## trigonal GeSi₅ in P3m1
optB88-vdW results
remark: without LO-TO splitting
top zone-centre optical mode: 492 1/cm

## cubic SnTh in Pm3̄m
DFT-r2SCAN results
remark: without LO-TO splitting
top zone-centre optical mode: 102 1/cm

## cuprite (Cu₂O), +2.25% shear strain between [001] and [110]
DFT-PBE results
remark: without LO-TO splitting
top zone-centre optical mode: 612 1/cm
observed: unstrained Cu2O (cuprite, Pn-3m): highest zone-centre phonon 605 cm⁻¹ (single crystal, infrared reflectance with Kramers-Kronig transformation)

## monoclinic Ge₃PbSe₂Te₂ in C2/m
MACE-MPA-0 (machine-learned potential) results
remark: without LO-TO splitting
top zone-centre optical mode: 157 1/cm

## monoclinic MgPb₄Se₃Te₂ in Cm
GFN1-xTB (tight binding) results
remark: without LO-TO splitting
top zone-centre optical mode: 215 1/cm

## orthorhombic Ag₂GaInSe₄ in Ama2
PW91 results
remark: without LO-TO splitting
top zone-centre optical mode: 239 1/cm

## half-Heusler NiSnZr in F4̄3m
PET-MAD-S 1.6 (machine-learned potential) results
remark: without LO-TO splitting
top zone-centre optical mode: 220 1/cm

## δ-TiH2 in Fm-3m, -0.75% biaxial strain in the (110) plane
DFT-PBE results
remark: without LO-TO splitting
top zone-centre optical mode: 1308 1/cm

## fluorite-type F₂Pb
DFT (LDA) results
remark: without LO-TO splitting
top zone-centre optical mode: 260 1/cm
observed: highest zone-centre phonon 257 cm⁻¹ (300 K, Raman scattering)

## Sn7Se6Te in C2/m
PET-OMat-S (machine-learned potential) results
remark: without LO-TO splitting
top zone-centre optical mode: 141 1/cm

## orthorhombic NbO₄Ru in Cmmm
MACE-MPA-0 (machine-learned potential) results
remark: without LO-TO splitting
top zone-centre optical mode: 608 1/cm

## orthorhombic Ag₂GeK₂Se₄ in Fddd
DFT-PBE results
remark: without LO-TO splitting
top zone-centre optical mode: 269 1/cm

## pyrite-type RuSe₂
SevenNet-l3i5 (machine-learned potential) results
remark: without LO-TO splitting
top zone-centre optical mode: 252 1/cm

## hexagonal MoSSe in P6₃mc, +0.8% biaxial strain in the (0001) plane
PBE+D3(BJ) results
remark: without LO-TO splitting
top zone-centre optical mode: 435 1/cm
observed: MoSSe (P3m1): highest zone-centre phonon 442 cm⁻¹ (film, 1 layer, 10 K, Raman)

## cubic Fe₃Ge in Pm3̄m
DFT-PBE results
remark: without LO-TO splitting
top zone-centre optical mode: 273 1/cm

## zinc-blende AlP in F4̄3m
DFT-PBE results
remark: without LO-TO splitting
top zone-centre optical mode: 427 1/cm
observed: zone-centre TO phonon 439 cm⁻¹ (sphalerite, 298 K)

## ScIn2AlO6 in R3
SevenNet-l3i5+D3(BJ) (machine-learned potential) results
remark: without LO-TO splitting
top zone-centre optical mode: 652 1/cm

## cubic CoV₂ in Fm3̄m
PET-OMat-S (machine-learned potential) results
remark: without LO-TO splitting
top zone-centre optical mode: 217 1/cm

## Cd2AsCl in P3m1, -2.4% biaxial strain in the (0001) plane
DFT-PBE results
remark: without LO-TO splitting
top zone-centre optical mode: 229 1/cm

## ilmenite-type AsLiO₃ in R3̄, +0.8% biaxial strain in the (0001) plane
DFT-PBEsol results
remark: without LO-TO splitting
top zone-centre optical mode: 706 1/cm

## wurtzite ClCu, +1% biaxial strain in the (0001) plane
SevenNet-l3i5 (machine-learned potential) results
remark: without LO-TO splitting
top zone-centre optical mode: 232 1/cm
observed: unstrained ClCu (F-43m): highest zone-centre phonon 166 cm⁻¹ (4.2 K, inelastic neutron scattering)

## rhombohedral Fe₂HfO₆Zn in R3
PET-OMat-S (machine-learned potential) results
remark: without LO-TO splitting
top zone-centre optical mode: 655 1/cm

## Si2GeSn in P3m1, +1% biaxial strain in the (0001) plane
SevenNet-0 (machine-learned potential) results
remark: without LO-TO splitting
top zone-centre optical mode: 340 1/cm

## trigonal S₂Se₃TeZn₆ in P3m1
MACE-MPA-0 (machine-learned potential) results
remark: without LO-TO splitting
top zone-centre optical mode: 293 1/cm